DFT results

PBE+D3 predicts that Ga2NP (space group P3m1) has a computed energy gap between occupied and unoccupied states of 0.000 eV.

PBEsol gives the (11-20) surface of Sn2GeSeTe2 (space group P3m1) (d_slab = 8.7 Å) an ionisation energy of 4.75 eV.

PET-OMat-S+D3(BJ) (machine-learned potential) gives a freestanding sheet of GaIn2Se3 (space group Cm) (2L) a cleavage energy Ecl of 0.32 J/m2.

revTPSS predicts that In2Al2P3As (space group Amm2) has a volume per atom of 23.6 Å³/atom.

PBE gives the (11-20) surface of EuCa (space group P-6m2) (d_slab = 11.7 Å) (remark: doubtful) a DOS within ~0.2 eV of EF of 1.581 states/eV per atom and a spin polarisation in the vicinity of the Fermi level of 33.97 %.

PBE predicts that the neutral point defect V_Tl (site 2 of 2) in Tl2Cs2Cl3F3 (space group R3m) (30-atom cell, chemical potentials of the pure elements) has a ΔEf of 3.14 eV.

r²SCAN+SOC gives the (010) surface of orthorhombic PtSi (d_slab = 3.6 Å) (remark: doubtful: it includes the strain energy of another functional's geometry) a surface energy of 1.24 J/m2.

PBE+D3(BJ) gives a freestanding sheet of rhombohedral BiI3 (2L) a cleavage energy Ecl of 0.21 J/m2.

PBE predicts that the (110) surface of monoclinic Ga2O3 (d_slab = 9.0 Å) has a vertical distance between the film's topmost and bottommost nuclei of 8.252 Å.

HSE06 predicts that the (10-10) surface of wurtzite AlP (d_slab = 16.8 Å) has an ionisation energy of 6.14 eV.

Experimentally, undoped NiKF3 (cubic perovskite, Pm-3m) has a band gap of 6.2 eV (approximate value). PBE+U predicts that the point defect O_F in cubic perovskite NiKF3 (with 16.7% oxygen) (remark: not the ground state; doubtful) has a computed largest energy gap near the Fermi level of 2.630 eV.

LDA predicts that FeCo (space group Cmmm) (remark: doubtful: it includes the strain energy of another functional's geometry) has an enthalpy of formation of 0.05 eV/atom.

PBE gives the (010) surface of Si2N2O (space group Cmc21) (d_slab = 11.1 Å) a surface energy of 2.02 J/m2.

PBEsol gives the (010) surface of Pt2TaSc (space group Amm2) (d_slab = 7.3 Å) an average nearest-neighbour interatomic distance of 2.646 Å, a vertical distance between the film's topmost and bottommost nuclei of 6.195 Å and a min. internuclear distance of 2.568 Å.

As measured, MgGeN2 (Pna21) has a band gap of 4.28 eV (film, optical transmittance). HSE06 gives the point defect C_N in MgGeN2 (space group R-3m) (1 of 14 replaced) a computed largest energy gap near the Fermi level of 2.164 eV, a total spin magnetic moment of the cell of 1 Bohr magnetons and a largest atomic spin magnetic moment of 0.360 Bohr magnetons.

PET-OMAD-S (machine-learned potential) predicts that the (11-20) surface of GaAlP2 (space group P3m1) (d_slab = 3.9 Å) has a surface energy of 0.77 J/m2.